Experiment gives In0.75Ga0.25P (P63mc) a band gap of 1.6 eV (nanostructure, 10 K, photoluminescence assigned to band-to-band emission). At the DFT-LDA level, a (100)-oriented tetragonal ordered In₀.₇₅Ga₀.₂₅P surface (I-42m) (5.8-Å-thick slab) shows a calculated bandgap of 0.99 eV.
At the PBEsol+D3 level, a (11-20)-oriented trigonal SrCa₂N₂ surface (P-3m1) (5.9-Å-thick slab) shows an ionisation energy of 2.01 eV.
At the HSE06 hybrid DFT level, a (11-20)-oriented trigonal CsCdBiBr₆ surface (P312) (3.6-Å-thick slab) shows a calculated E_g^dir of 3.558 eV.
According to MS-PBEl, phosphorus replacing selenium (3-fold site) in monoclinic CuBSe₂ (C2/m) (substituted fraction x = 1/16) (remark: doubtful: it includes the strain energy of another functional's geometry) has an energy of substitution of 0.87 eV.
According to DFT (PBEsol), tetragonal LiYF₄ (I4₁/a) (remark: doubtful) has an orientationally averaged effective hole mass (harmonic average) of 8.398 mₑ.
At the HSE06 hybrid DFT level, the (110) surface of PtPd2Cu (Cmcm) (10.8 Å film) (remark: doubtful: it includes the strain energy of another functional's geometry) shows a γ_surf of 1.82 J/m^2.
At the TASK level, a (010)-oriented monoclinic ordered Mg₀.₅Cd₀.₅S surface (Cm) (10.2-Å-thick slab) shows an ionisation energy of 6.48 eV.
At the PET-OMat-S (machine-learned potential) level, CdGa6N2P5 (Imm2) (close pair) shows an energy change ΔE on forming the pair from isolated defects of -0.559 eV.
According to DFT (PBEsol), zinc replacing aluminum (next to 4 P) in orthorhombic Al₄NP₃ (Amm2) (substituted fraction x = 1/24) has a calculated highest occupied to lowest unoccupied eigenvalue gap of 0.000 eV.
According to r²SCAN+SOC, Mg2YGe2 (I4/mmm) has a N(E) within ~0.4 eV of E_F of 0.382 states/eV per atom.
At the MS1 level, zirconium replacing vanadium in tetragonal TiVMo₆ (P4/mmm) (substituted fraction x = 1/4) (remark: doubtful: it includes the strain energy of another functional's geometry) shows an energy of substitution of 0.82 eV.
According to SevenNet-l3i5 (machine-learned potential), a (11-20)-oriented rhombohedral Ba₂Pt surface (R-3m) (9.0-Å-thick slab) has a γ_surf of 0.30 J/m^2.